At the r²SCAN level, ClCsO<sub>6</sub>Pd [P312] shows a calculated direct band gap of 1.961 eV.
At the HSE level, CuHfPd [P4/nmm] shows a near-Fermi-level density of states (DOS, window half-width ≈ 0.2 eV) of 0.292 states/eV per atom.
According to PET-OMAD-S+D3(BJ) (machine-learned potential), Al<sub>4</sub>AsP<sub>3</sub> [R3m] has a G<sub>VRH</sub> of 40.28 GPa, an E<sub>VRH</sub> of 104.1 GPa, an elastic modulus C<sub>11</sub> of 146.3 GPa, an elastic modulus C<sub>12</sub> of 57.33 GPa, an elastic modulus C<sub>13</sub> of 46.97 GPa and an elastic modulus C<sub>33</sub> of 155.3 GPa.
At the revTPSS level, Pt<sub>3</sub>Te<sub>2</sub> [R32] shows a near-Fermi-level density of states (DOS, window half-width ≈ 0.2 eV) of 0.300 states/eV per atom.
According to EAM (force field), Ag<sub>2</sub>Al<sub>2</sub>Mg [C2/m] (remark: doubtful: it relaxed to a cell whose proportions differ from the given one's by over 8%) has a G<sub>VRH</sub> of 18.16 GPa, an E<sub>VRH</sub> of 50.73 GPa, a ν<sub>VRH</sub> of 0.397, a longitudinal wave velocity of the polycrystalline aggregate of 4.464 km/s, a polycrystalline shear wave velocity of 1.847 km/s and a Θ<sub>D</sub> (elastic) of 235.9 K.
At the r²SCAN level, gurimite (Ba<sub>3</sub>O<sub>8</sub>V<sub>2</sub>) (-0.5% biaxial strain parallel to (0001)) shows a strain along the (0001) plane normal of 0.347 %.
According to AM05, MgSe<sub>2</sub> [I4/mcm] has a near-Fermi-level density of states (DOS, window half-width ≈ 0.2 eV) of 0.093 states/eV per atom.
At the r²SCAN level, V2Rh3 [Immm] shows a near-Fermi-level density of states (DOS, window half-width ≈ 0.2 eV) of 0.967 states/eV per atom.
At the HSE level, CIn<sub>2</sub>Ni<sub>6</sub> [Fm-3m] shows an atomic volume of 12 Å3/atom.
According to PBEsol+SOC, Co2HfV [P4/mmm] has a magnetization M of 0.8 μ_B/atom.
According to r2SCAN+D3(BJ), AlBr<sub>6</sub>Cs<sub>2</sub>Na [Fm-3m] has an ω<sub>max</sub>(Γ) of the simulation cell of 281.6 cm-1.
At the GGA-PBEsol level, MgPbS<sub>3</sub>Sn [Imm2] shows a lowest zone-center optical phonon frequency (negative if imaginary) of -45.85 cm-1.
According to rev-vdW-DF2, AlAsLaP [R3m] (remark: without LO-TO splitting) has a maximum zone-center phonon frequency (no LO-TO splitting) of 410 cm-1.
At the rigid-ion Morse (force field) level, GeO<sub>4</sub>Ti [I-4m2] shows an E<sub>mix</sub> (ref. TiO<sub>2</sub> and GeO<sub>2</sub>, both I41/amd) of 8.506 meV/atom.
According to HSE, B2 CoFe [Pm-3m] (+2.4% biaxial strain in the (110) plane) has a magnetization M of 2.5 μ_B/atom. Experimentally, unstrained CoFe (CsCl type (B2), Pm-3m) has a saturation moment per atom of 2.35 μB (atomically ordered).
At the rVV10 level, InS<sub>3</sub>Sb [Cmc2<sub>1</sub>] (-2.4% uniaxial deformation along [010]) (remark: without LO-TO splitting) shows a maximum zone-center phonon frequency (no LO-TO splitting) of 293 cm-1.
At the WC level, Mo<sub>2</sub>O<sub>6</sub>TiV [R3] (remark: doubtful: it includes the strain energy of another functional's geometry) shows an enthalpy of formation of -2.3 eV per atom.
According to r2SCAN+D3(BJ)-ATM, CdMg<sub>2</sub>S<sub>3</sub>SeZn [Pm] has a conduction-band effective mass of 0.22 m0.
According to GGA-PBEsol, C<sub>2</sub>N<sub>2</sub>NbTi<sub>3</sub> [P4mm] (with the lattice vectors of Ti<sub>3</sub>VC<sub>2</sub>N<sub>2</sub>) (remark: doubtful) has a bulk resistivity at room temperature of 16 μΩ-cm.
According to TPSSh, BGa<sub>2</sub>P<sub>3</sub> [P3m1] (-1.5% biaxial strain parallel to (0001)) has a calculated E<sub>gap</sub> of 1.3 eV.
According to MS2, B<sub>2</sub>BaCo<sub>2</sub> [I4/mmm] has a near-Fermi-level density of states (DOS, window half-width ≈ 0.2 eV) of 0.333 states/eV per atom.
According to GFN1-xTB (tight binding), γ-BrCu (at 1.5 gigapascals) has an atomic volume of 24 Å3/atom. Experimentally, BrCu (F-43m) at ambient pressure has a volume of 23.03 Å³/atom (diffraction).
At the mBEEF level, Ca<sub>2</sub>Cl<sub>5</sub>Rb [Immm] (strained +3.6% in shear between [010] and [100]) shows a calculated E<sub>gap</sub> of 5.7 eV.
At the GGA-PBEsol level, MgZn [R-3m] shows a near-Fermi-level density of states (DOS, window half-width ≈ 0.2 eV) of 0.421 states/eV per atom, a Drude plasma energy ħω_p averaged over directions of 8.740 eV, a basal-plane Drude plasma energy ħω_p of 9.026 eV, a Drude plasma energy ħω_p along the c axis of 8.139 eV, a bulk resistivity × MFP, directional mean of 8.068 10⁻¹⁶ Ω m² and a ρλ perpendicular to the c-axis of 7.676 10⁻¹⁶ Ω m².
At the r2SCAN+D3(BJ)-ATM level, KScTe<sub>2</sub> [R-3m] shows a hole effective mass (harmonic mean over directions) of 0.308 m0.
At the r²SCAN level, hexagonal Gd2O3 [P-3m1] shows an atomic volume of 14 Å3/atom. Measurements on Gd2O3 (Ia-3) find a volume of 15.70 Å³/atom (diffraction).
According to MACE-MPA-0 (machine-learned potential), Ga3AlPAs3 [R3m] (at 2 GPa) (remark: without LO-TO splitting) has a maximum zone-center phonon frequency (no LO-TO splitting) of 355 cm-1.
According to GGA-PBEsol, As<sub>2</sub>La<sub>3</sub>S [P-3m1] has an atomic volume of 27 Å3/atom.
According to GGA-PBEsol, AsIrLaO [P4/nmm] has a lowest zone-center optical phonon frequency (negative if imaginary) of 62.82 cm-1, an e-ph resistivity at 300 K (I ∥ ab) of 40.36 μΩ-cm, a 300 K lattice-scattering resistivity along c of 754.8 μΩ-cm, an EPC constant λ of 0.471 and an electron mean free path (EMFP) at 300 K of 4.275 nm.
At the GGA-PBEsol level, GaHNaP [P3m1] shows a bulk modulus of 39 GPa.
According to PET-OMAD-S (machine-learned potential), K5AuCl4 [C2/m] has a lowest zone-center optical phonon frequency (negative if imaginary) of 37.80 cm-1.
According to r²SCAN, Co<sub>2</sub>Cu<sub>2</sub>NiTa [Imm2] has a density of 11.13 g/cc, an average nearest-neighbor distance of 2.439 Å, a cell parameter a of 4.592 Å, a unit cell dimension b of 4.703 Å, a lattice parameter c of 6.696 Å and an average nearest-neighbor distance around Cu (CN = 6) of 2.348 Å.